Experiment gives FeB4 (Pnnm) at ambient pressure a band gap of 0 eV (a metal, no gap). At the r2SCAN level, FeB4 (Pnnm) (at 10 GPa) shows a calculated bandgap energy of 0.00 eV.

At the HSE06 level, SnSiGe$_2$ (R3m, No. 160) (remark: doubtful: it includes the strain energy of another functional's geometry) shows a relative energy vs. the P3m1 ordering with 17% heteroatomic pairs of 1.389 meV/atom.

At the PBE level, SrPbP (P-6m2, No. 187) shows a cell volume per atom of 30.0 Å³/atom.

According to PBEsol, K$_2$TaNbO$_6$ (P4/mmm, No. 123) (+2% (001) biaxial strain) has an E$_{strained}$ − E$_{unstrained}$ of 13.71 meV/atom and an average in-plane stress (tensile positive) of 8.628 GPa.

According to PBEsol, SrAl$_2$TiO$_6$ (P4/mmm, No. 123) has a calculated smallest valence-to-conduction band gap at the same k-point of 0.878 eV.

At the MACE-MPA-0 (machine-learned potential) level, Ni$_3$Pd (P-6m2, No. 187) (remark: without LO-TO splitting) shows a highest optical phonon frequency at Γ of 272 1/cm.

At the SCAN level, Mo4S5Se3 (P3m1) (+2.4% biaxial strain in the (0001) plane) (remark: doubtful: the gap is so narrow that the bands may be inverted) shows an average electron effective mass of 0.70 m0.

In the lab, YF3 (Pnma) shows a volume of 11.96 Å³/atom (diffraction). At the r2SCAN level, YF$_3$ (yttrium fluoride) (Pm-3m, No. 221) shows a cell volume per atom of 20.5 Å³/atom.